Computed values

Compound & Space group & Case & Functional & Remark & Result & measured \\
\hline
Mn5FeSn2 & Amm2 & - & AM05 & - & net spin moment 1.22 μ_B/atom & - \\
orthorhombic MgSiN2 & Pna21 & - & HSE06@PBE & - & calculated VBM–CBM gap 5.51 eV & band gap 5.6 eV (wurtzite-type superstructure, orthorhombic, powder, X-ray absorption and emission spectroscopy) \\
TiAl2SrO6 & P4/mmm & at the lattice parameters of SrFe2TiO6 & LAK & - & calculated smallest valence-to-conduction band gap at the same k-point 0.855 eV & - \\
TaBiPb2O6 & P4/mmm & - & SevenNet-0 (machine-learned potential) & without LO-TO splitting & highest optical phonon frequency at Γ 762 cm⁻¹ & - \\
CoMo & R-3m & (0001)-plane biaxial strain: +1.5% & WC & - & net spin moment 0.00 μ_B/atom & - \\
Ni2PtFe & Cmmm & - & RPBE & - & net spin moment 1.12 μ_B/atom & - \\
ordered Hf0.5Ti0.5Si2 & Amm2 & (010)-plane biaxial strain: -3.6% & PBE & - & N(E) within ~0.2 eV of EF 0.270 states/eV per atom; average of the two in-plane principal stresses (tension taken as positive) -9.391 GPa & - \\
C14 TiZn2 & P63/mmc & - & PBEsol & - & formation energy per atom -0.20 eV atom⁻¹ & - \\